Computed values

TaNbC<sub>2</sub> in Cm was studied in r2SCAN, where its density of states within about 0.4 eV of the Fermi level equals 0.318 states/eV per atom.

Ca2ZrPbO6 in P4/mmm was studied in PBEsol (remark: doubtful), where its hole mass (harmonic mean over directions) equals 0.623 m_e.

delta-AuSn in P6<sub>3</sub>/mmc was studied in PET-MAD-S 1.6 (machine-learned potential), where its energy of formation equals -0.12 eV per atom. Measurements on it find a formation enthalpy of -31 kJ/mol (nickel arsenide structure).

Within PBE, α-quartz silicon dioxide (+2% (0001) biaxial strain) is found to have an energy relative to the unstrained cell of 2.008 meV/atom and a mean in-plane stress, positive in tension of 1.527 GPa.

YAlN<sub>2</sub> in R-3m was studied in PBE, where its volume equals 11.6 Å³ per atom.

Within PBEsol, α-GaPO4 in P3121 is found to have a calculated band gap of 4.37 eV. Experimentally, it has a band gap of 7.1 eV.

Within PBEsol, LaZn<sub>2</sub> in P6/mmm (under +2.25% shear between [1-100] and [0001]) is found to have a mean distance to the nearest neighbour of 2.822 Å, a shortest distance from La to its first shell of neighbours of 3.153 Å and a longest distance from La to its first shell of neighbours of 3.507 Å.

tetragonal tungsten disilicide was studied in SevenNet-0 (machine-learned potential), where its volume equals 13.7 Å³ per atom. In the lab, it shows a volume of 13.48 Å³/atom (diffraction).